HSE06 hybrid DFT predicts that CuK$_{2}$Br$_{3}$ (Pnma, orthorhombic) has a computed smallest valence-to-conduction band separation at the same k-point of 3.73 eV.
r2SCAN meta-GGA predicts that V$_{2}$La$_{3}$N$_{6}$ (I4/mmm, tetragonal) has a r2SCAN resistivity of a square wire of width 8 nm at 300 K of 64.2 μΩ cm.
r2SCAN, of the electrons alone, at long wavelengths gives lithium tetrahydroberyllate (Fd$\bar{3}$m, cubic) an index of refraction of 1.920 and a birefringence Δn of 0.000.
r2SCAN+rVV10 gives K$_{3}$Sb$_{7}$ (R3m, rhombohedral) a cell volume per atom of 37.6 Å3/atom.
r2SCAN meta-GGA predicts that anti-La2O3-type magnesium nitride (remark: without LO-TO splitting) has a top zone-centre optical mode of 545 cm^-1.
r2SCAN meta-GGA predicts that BeNi$_{2}$Si (Fm$\bar{3}$m, cubic) has an E$_{f}$ of -0.52 eV per atom.
r2SCAN meta-GGA gives MnLiN (P4/nmm, tetragonal) an electron effective mass for density of states calculations of 0.88 m₀, an electron effective mass in the lightest direction of 0.70 m₀, a m*$_{e}$ along the heaviest axis of 0.90 m₀, an energy separation to the next conduction band at the CBM of 0.39 eV, a m*$_{DOS}$,h of 3.52 m₀ and a lowest hole effective mass in any crystal direction of 0.63 m₀.
r2SCAN+rVV10 predicts that Sn$_{2}$GaTlTe$_{6}$ (P1, triclinic) has a density of 5.87 g/cm^3, an E$_{compound}$ − E$_{competing}$ phases of 47 meV per atom and a cohesive energy of 2.98 eV per atom.
r2SCAN meta-GGA gives TiBiSbO$_{6}$ (P312, trigonal) a computed energy gap of 2.21 eV.
r2SCAN+rVV10 gives TlLaSe2 (R-3m) a computed energy gap of 1.85 eV.
r2SCAN meta-GGA gives RaAcPt2 (Pmn21) a computed energy gap of 0.00 eV.
In the lab, AlTc2 (I4/mmm) shows a density of 8.895 g/cm³ (X-ray). r2SCAN meta-GGA predicts that AlTc$_{2}$ (I4/mmm, tetragonal) has a density of 8.87 g/cm^3, an E$_{compound}$ − E$_{competing}$ phases of -110 meV per atom and a total DOS at the Fermi energy of 0.57 per eV per atom.
r2SCAN meta-GGA gives NiScLu$_{2}$C$_{4}$ (Immm, orthorhombic) a net magnetic moment μ of 0.00 μ_B/atom.
an independent-particle absorption spectrum (r2SCAN, shifted to HSE06's gap) gives ScCdCsSe$_{3}$ (Cmcm, orthorhombic) a 589 nm birefringence of 0.273, a real refractive index (589 nm) of 2.56 and a computed absorption onset offset E$_{onset}$ − E$_{g}$ of 0.07 eV.
HSE06 hybrid DFT predicts that La$_{2}$PbSe$_{4}$ (I$\bar{4}$2d, tetragonal) has an E$_{f}$ of -1.79 eV per atom.
r2SCAN+rVV10 predicts that Li2PdTe (P63/mmc) has an E$_{f}$ of -0.73 eV per atom.
r2SCAN+rVV10 predicts that MnBiS$_{2}$Br (C2/m, monoclinic) has a net magnetic moment μ of 0.00 μ_B/atom.
When PtV3 (Pm-3n) is measured, the volume is 13.95 Å³/atom (diffraction). r2SCAN meta-GGA predicts that PtV$_{3}$ (P4/mmm, tetragonal) (NM calculation) has a cell volume per atom of 13.7 Å3/atom.
r2SCAN+D4 predicts that NbOCl3 (P-421m) has a computed smallest valence-to-conduction band separation at the same k-point of 3.27 eV.
r2SCAN+U predicts that Li2CrO3 (C2/c) has a cell volume per atom of 9.9 Å3/atom.
r2SCAN meta-GGA gives SmPrO$_{2}$Te (P4/nmm, tetragonal) (remark: 4f moments left out) a net magnetic moment μ of 0.00 μ_B/atom.
r2SCAN meta-GGA predicts that PtSc$_{2}$ (Pnma, orthorhombic) has a mean imaginary relative permittivity ε″ due to interband transitions in the 800–2500 nm range of 28.0, a spectrally averaged (700–1350 nm) volume-normalised absorption of a small nanosphere in water of 6.4 μm² per μm³ and a spectrally averaged (400–700 nm) volume-normalised absorption of a small nanosphere in water of 18.6 μm² per μm³.
r2SCAN meta-GGA gives C14 Laves phase Mg$_{2}$Ba a bulk resistivity at room temperature of 55.9 μΩ cm.
an independent-particle absorption spectrum (r2SCAN, shifted to HSE06's gap) predicts that TiHg$_{3}$GeF$_{10}$ (P2$_{1}$, monoclinic) has a 589 nm birefringence of 0.492, a real refractive index (589 nm) of 1.95 and a computed absorption onset offset E$_{onset}$ − E$_{g}$ of 0.07 eV.